Simulation summary

Calculations on tau-manganese aluminum (under biaxial strain of -2.4% in the (110) plane) with SCAN yield a net magnetic moment of 1.29 μB per atom. Calculations on tetragonal Pd2Ni [I4/mmm, no. 139] (+1% uniaxial strain parallel to [001]) with PBEsol yield a net magnetic moment of 0.47 μB per atom. Calculations on rhombohedral MnHfF6 [R-3, no. 148] (cell parameters taken from MnTiF6) with PBEsol yield a net magnetic moment of 0.62 μB per atom. With vdW-DF, we obtain for MgY2Cu [P4mm] (on the lattice of MgY2Ag) a net magnetic moment of 0.00 μB per atom. With mBEEF, we obtain for cubic TiFeNiAl [F-43m, no. 216] a net magnetic moment of 0.25 μB per atom. Calculations on hexagonal CoCu2 [P-62m, no. 189] with HSE06 yield a net magnetic moment of 0.68 μB per atom. With LDA, we obtain for orthorhombic Ir2CoCuAl4 [C222, no. 21] a net magnetic moment of 0.11 μB per atom. Calculations on MnNb2O6 [C2/m] with RS-DDH yield a net magnetic moment of 0.56 μB per atom. Calculations on orthorhombic Cs2VI3F [Immm, no. 71] (+3% strain along [010], no Poisson relaxation) with PBEsol yield a net magnetic moment of 0.43 μB per atom. With PBEsol, we obtain for TaFePtPd [I-4m2] (+2% biaxial strain in the (001) plane) a net magnetic moment of 0.44 μB per atom. With BEEF-vdW, we obtain for tetragonal CoIrAg [I4mm, no. 107] (cell parameters taken from CoNiAg) a net magnetic moment of 0.66 μB per atom. With r2SCAN+D3(BJ), we obtain for 1T-VTe2 [P-3m1] a net magnetic moment of 0.42 μB per atom. With r2SCAN, we obtain for tetragonal Ni2AuSi [P4/mmm, no. 123] (cell parameters taken from Ni2AuGa) (remark: doubtful) a net magnetic moment of 0.08 μB per atom. With AM05+U, we obtain for cubic Ba2IrZnO6 [Fm-3m, no. 225] (remark: not the ground state) a net magnetic moment of 0.24 μB per atom. Calculations on B2 CoFe (+2.4% biaxial (110) strain at constant perpendicular cell length) with r2SCAN yield a net magnetic moment of 2.43 μB per atom. When CoFe (Pm-3m) is measured, the net moment is 2.42 μB/atom (at room temperature, by vibrating sample magnetometry, on an annealed powder). Calculations on cubic Ba2RuInO6 [Fm-3m, no. 225] (+1.5% biaxial (111) strain at constant perpendicular cell length) with HSE06 (remark: not the ground state) yield a net magnetic moment of 0.30 μB per atom. Calculations on D03 Fe3Ga (under 2 GPa pressure) with PBEsol yield a net magnetic moment of 1.48 μB per atom. With MGGAC, we obtain for tetragonal Fr2MnI4Cl2 [I4/mmm, no. 139] a net magnetic moment of 0.36 μB per atom. Calculations on tetragonal Ru4NiPd3Si4 [I-42m, no. 121] with PBEsol yield a net magnetic moment of 0.10 μB per atom. With LDA, we obtain for trigonal WVSe2Te2 [P3m1, no. 156] a net magnetic moment of 0.13 μB per atom. With HSE06, we obtain for cubic AgCo4Sn [F-43m, no. 216] a net magnetic moment of 1.35 μB per atom. With rMS-RPBEl, we obtain for tetragonal CoRh2Ni [I-4m2, no. 119] (cell parameters taken from CoRh2Pt) a net magnetic moment of 1.07 μB per atom. With PBEsol, we obtain for tetragonal CoPd3 [P4/mmm, no. 123] (under biaxial strain of +1% in the (001) plane) a net magnetic moment of 0.74 μB per atom. In experiments on unstrained CoPd3 (phase not stated), the saturation moment per atom is 0.85 μB (extrapolated to 0 K and infinite field, magnetic induction). Calculations on tetragonal EuCuCoP2 [I-4m2, no. 119] with LDA+U yield a net magnetic moment of 1.38 μB per atom. With HSEsol, we obtain for Ni4Au [R-3m] (at 8 GPa) (remark: doubtful: the cell isn't fully relaxed) a net magnetic moment of 0.70 μB per atom. Calculations on tetragonal ZrVNi2Ge4 [P4mm, no. 99] with HSE06 yield a net magnetic moment of 0.33 μB per atom. Calculations on tetragonal TiAu2 [I4/mmm, no. 139] (under biaxial strain of -1.2% in the (100) plane) with LDA yield a net magnetic moment of 0.06 μB per atom. Calculations on Fe6ZnGe [P4/mmm] (+1.6% biaxial strain in the (001) plane, other dimensions held) with OFR2 yield a net magnetic moment of 1.79 μB per atom. Calculations on rhombohedral Hg2Mn3S2Te3 [R3m, no. 160] with r2SCAN (remark: not the ground state) yield a net magnetic moment of 1.50 μB per atom. Calculations on tetragonal RhCo4 [I4/m, no. 87] with LDA yield a net magnetic moment of 1.40 μB per atom. Calculations on tetragonal Cu2SiO4 [I-42d, no. 122] with WC yield a net magnetic moment of 0.14 μB per atom. Calculations on cubic Sr2RuAlO6 [Fm-3m, no. 225] (under biaxial strain of +1.5% in the (001) plane) with LDA (VWN) (remark: not the ground state) yield a net magnetic moment of 0.18 μB per atom.